Calculated properties

r2SCAN meta-GGA gives Sn3SeTe2 (space group P-3m1) (external pressure of 4 GPa) a calculated band gap of 0.00 eV.
DFT (PBEsol) predicts that Zr2V2WRe (space group C2/m) (+4.5% shear strain between [010] and [100]) has a calculated band gap of 0.00 eV.
HSE06@PBE predicts that an ultrathin sheet of GaS (uniaxial ΔL/L0 = -0.75% along the in-plane direction orthogonal to a shortest lattice vector) has a calculated band gap of 3.33 eV.
DFT (PBEsol) predicts that Cd2SiO4 (space group Pbam) (on the lattice of Zn2SiO4) has a calculated band gap of 2.10 eV.
GW (G0W0 from LDA) predicts that Cd2SeS (space group P-4m2) (+1.5% biaxial strain in the (001) plane) has a calculated band gap of 1.34 eV.
DFT-LDA gives HfZr2CN2 (space group C2) (C2 order with 56% unlike pairs) a calculated band gap of 0.00 eV.
rVV10 predicts that BN (space group P-6m2) has a calculated band gap of 4.29 eV. In the lab, it shows an optical gap of 6.04 eV (deep-UV cryogenic micro-photoluminescence of the exciton).
HSE06 hybrid DFT predicts that MgPbO3 (space group R3c) (external pressure of 5 GPa) has a calculated band gap of 2.23 eV.
DFT-LDA gives HgZnS2 (space group R3m) (external pressure of 4 GPa) a calculated band gap of 0.46 eV.
RPBE gives Mg3ZnS4 (space group Pm-3m) a calculated band gap of 0.24 eV.
WC gives CuTiSn (space group P63mc) a calculated band gap of 0.00 eV.
rev-vdW-DF2 gives WO2 (space group R3m) a calculated band gap of 1.02 eV.
GW (G0W0 from PBE) predicts that cubic perovskite MgTiO3 has a calculated band gap of 2.26 eV. When MgTiO3 (geikielite, R-3) is measured, the band gap is 3.7 eV.
AM05 predicts that PdHgPb4 (space group I422) has a calculated band gap of 0.00 eV.
PBE0@PBE gives AlBP2 (space group R3m) a calculated band gap of 1.91 eV.
PBE0 gives TiSiO4 (space group Pmc21) a calculated band gap of 5.99 eV.